First-principles data

## tetragonal Co2Ag [I4/mmm], (110) face, 5.7 Å slab
PBEsol results
E_vac − EF: 4.69 eV

## monoclinic MoAs2 [C2/m], (100) face, 15.8 Å slab
PBEsol results
E_vac − EF: 4.53 eV

## orthorhombic NiGe [Pnma], (001) face, 8.8 Å slab
PBE results
E_vac − EF: 4.49 eV

## ThCr2Si2-type BaRh2As2, (101) face, 7.7 Å slab
PBEsol results
E_vac − EF: 3.79 eV

## MnP-type NiSi, (110) face, 7.0 Å slab
PBEsol results
E_vac − EF: 4.67 eV
measured: NiSi (Pnma): work function = 4.84 eV (approximate value)

## delafossite PdCoO2, (11-20) face, 5.6 Å slab
LDA results
E_vac − EF: 5.08 eV
measured: PdCoO2 (R-3m): work function = 7.8 eV (single crystal, (0001) face, scanning tunnelling microscopy)

## orthorhombic CoPtAuCu [Pmm2], (110) face, 4.4 Å slab
PBE results
E_vac − EF: 5.11 eV

## orthorhombic MoB4 [Immm], (110) face, 15.2 Å slab
PBEsol results
E_vac − EF: 5.16 eV